Calculated properties

1. ordered InSb<sub>0.25</sub>P<sub>0.75</sub> in #215: DFT-HSE06 (remark: doubtful: it includes the strain energy of another functional's geometry) ΔE<sub>mix</sub> vs. F-43m InP and F-43m InSb 43.22 meV/atom
2. TiIrAl2 in I-4m2: DFT-r2SCAN lowest zone-center optical phonon frequency (negative if imaginary) 140.7 1/cm
3. B2 GaRu in #221: PBE+SOC mean density of states in a window of roughly ±0.2 eV centred on E<sub>F</sub> 0.939 states/eV per atom, mean carrier speed at the Fermi energy 4.531 10⁵ m/s
4. otavite (CdCO3) in R-3c, at 12 GPa: PBE0@PBE calculated energy gap 5.97 eV
5. hcp Cd: DFT-PBEsol V/N 21.0 Å³/atom; vs experiment: volume = 21.59 Å³/atom (diffraction)
6. KTaO3 in Pm-3m: PET-OMAD-S (machine-learned potential) polycrystalline longitudinal sound velocity 7.081 km s⁻¹, shear sound speed (polycrystalline) 4.129 km s⁻¹, θ<sub>D</sub>^el 585.0 K; vs experiment: Debye temperature = 594 K (cubic perovskite, from elastic constants, low-temperature limit)
7. antifluorite K<sub>2</sub>Te: DFT-PBEsol a 8.063 Å, volumetric mass density 2.607 g cm⁻³, avg. NN distance r<sub>NN</sub> 3.492 Å; vs experiment: a = 8.168 Å (antifluorite), density = 2.52 g/cm³ (fluorite, pycnometric)
8. B2 RhAl, pressurized to 1.5 GPa: DFT-r2SCAN V/N 13.1 Å³/atom
9. B3 ZnO, [110] axis strained uniaxially by +1.2%: DFT-PBEsol polycrystalline Poisson's ratio ν (Hill average) 0.376, polycrystalline longitudinal sound velocity 5.868 km s⁻¹, shear sound speed (polycrystalline) 2.614 km s⁻¹, θ<sub>D</sub>^el 385.6 K; vs experiment: unstrained ZnO (P63mc): Poisson's ratio = 0.36 (polycrystal, 298 K), transverse speed of sound = 2.86 km/s (298 K); unstrained ZnO (hexagonal, point group 6mm, P63mc): longitudinal speed of sound = 6400 m/s (single crystal, extensional mode); unstrained ZnO (wurtzite, P63mc): Debye temperature = 400 K (300 K)
10. γ-CuBr in #216, pressurized to 0.5 GPa: PBE+D3 V/N 22.6 Å³/atom; vs experiment: CuBr (F-43m) at ambient pressure: volume = 23.09 Å³/atom (diffraction)
11. NbFeSb in F-43m, at 12 GPa: DFT-PBEsol calculated minimum direct band gap 1.358 eV
12. cubic CdF<sub>2</sub>, ε<sub>biax</sub> = +0.8% in the (001) plane: DFT-PBEsol (remark: without LO-TO splitting) ω<sub>max</sub>(Γ) 309 1/cm; vs experiment: unstrained CdF2 (Fm-3m): highest zone-centre phonon = 315 cm⁻¹ (300 K, Raman scattering)
13. ordered In<sub>0.25</sub>Sc<sub>0.25</sub>Al<sub>0.5</sub>N in #82: DFT-PBEsol (remark: without LO-TO splitting) ω<sub>max</sub>(Γ) 673 1/cm
14. ordered Zr<sub>0.5</sub>Ti<sub>0.5</sub>NiSn in #115: DFT-PBEsol B<sub>0</sub> 135 GPa
15. C2 Ta1 Ti1 V1 in #160: DFT-PBE (remark: doubtful: it includes the strain energy of another functional's geometry) formation energy per atom -0.61 eV per atom
16. hexagonal TiB<sub>2</sub>, [1-100] axis strained uniaxially by +1.2%: PET-MAD-S 1.6 (machine-learned potential) V/N 8.6 Å³/atom; vs experiment: unstrained TiB2 (P6/mmm): volume = 8.59 Å³/atom (diffraction)